First-principles data

Compound  Space group  Case  Functional  Remark  Result  experiment
monoclinic C₇GeSi₈  Pm  -  DFT (PBEsol)  -  density of states within about 0.4 eV of the Fermi level 0.085 states/eV per atom  -
trigonal Ga₂In₂SSe₃  P3m1  -  HSE06@PBE  -  calculated band gap 1.32 eV  -
Y3Sc2InN6  P2/m  -  DFT (r2SCAN)  -  hole mass (harmonic mean over directions) 0.524 m_e  -
Nb₂S₃Se  -  two-dimensional crystal  DFT (PBEsol)  -  density of states within about 0.2 eV of the Fermi level 0.828 states/eV per atom  -
monoclinic PtS₄Zr  C2/m  -  rVV10  -  shortest distance from Zr to its first shell of neighbours 2.575 Å; longest distance from Zr to its first shell of neighbours 2.600 Å  -
trigonal S₃SeW₂  P-3m1  -  PET-OMat-S+D3(BJ) (machine-learned potential)  -  energy relative to the P3m1 order 1.518 meV/atom  -
YScO3  P2/m  +1% biaxial strain in the (001) plane  DFT (PBE)  -  hole mass (harmonic mean over directions) 0.910 m_e; energy relative to the unstrained cell 0.884 meV/atom; mean in-plane stress, positive in tension 1.274 GPa  -
tetragonal Cd₂Mg₃O₅  I4/mmm  -  DFT (PBEsol)  -  hole mass (harmonic mean over directions) 0.680 m_e  -
orthorhombic CoGePtSi  Pmn2₁  -  DFT (r2SCAN)  -  density of states within about 0.2 eV of the Fermi level 0.175 states/eV per atom  -
monoclinic MnN₃Th₂  C2/m  -  hybrid DFT (HSE06)  -  net magnetic moment 0.00 μB per atom  -
trigonal GaInO₆Sc₂  P-3m1  -  PW91  doubtful: it includes the strain energy of another functional's geometry  formation energy -2.51 eV per atom  -
orthorhombic K₅RbS₆  Amm2  -4.5% biaxial strain in the (100) plane, other dimensions held  PET-MAD-S 1.6 (machine-learned potential)  -  energy relative to the unstrained cell 22.46 meV/atom; mean in-plane stress, positive in tension -2.816 GPa  -
hexagonal IrPdSi  P-62m  -  DFT (PBEsol)  -  volume 14.0 Å³ per atom  -
rhombohedral Mg₂STe  R3m  -  DFT (PBE)  -  shear modulus (Hill average) 15.56 GPa; Young's modulus (Hill average) 41.52 GPa; elastic constant C11 66.88 GPa; elastic constant C12 29.79 GPa; elastic constant C13 26.79 GPa  -
orthorhombic Co  Fmmm  -  DFT (PBE)  not the ground state  volume 11.0 Å³ per atom  Co (Fm-3m): volume 11.13 Å³/atom (291 K, diffraction)
rhombohedral AgDyS₂  R-3m  -  DFT (PBE)  -  net magnetic moment 1.25 μB per atom  -